ScSnO4B (No. 62)
functional: DFT-HSE06
calculated smallest direct band-gap energy E_g,dir: 3.94 eV

Cd2LiBrCl4 (No. 8)
functional: r²SCAN+D4
calculated smallest direct band-gap energy E_g,dir: 3.79 eV

ZrSF2 (No. 12)
functional: DFT-HSE06
calculated smallest direct band-gap energy E_g,dir: 3.29 eV

GeICl (Pnma)
functional: DFT-r2SCAN
calculated smallest direct band-gap energy E_g,dir: 2.59 eV

Au3RbSe2 (No. 164)
functional: DFT-HSE06
calculated smallest direct band-gap energy E_g,dir: 2.55 eV
calculated E_gap with SO coupling: 1.73 eV

CuAu-ordered GaCuS2 (No. 115), no spin
functional: DFT-HSE06
calculated smallest direct band-gap energy E_g,dir: 1.74 eV
theoretical density: 4.33 g/cm³
observed: GaCuS2 (chalcopyrite, I-42d): band gap 2.38 eV (298 K), density 4.38 g/cm³ (298 K)

PbClF (P-62m)
functional: DFT-HSE06
calculated smallest direct band-gap energy E_g,dir: 4.39 eV
theoretical density: 7.16 g/cm³
energy relative to competing phases: 94 meV per atom
observed: PbClF (P4/nmm): band gap 5.2 eV (single crystal, reflection spectroscopy); PbClF (matlockite, P4/nmm): density 7.111 g/cm³ (X-ray density)

KAgCrO4 (Cmcm)
functional: DFT-HSE06
calculated smallest direct band-gap energy E_g,dir: 2.68 eV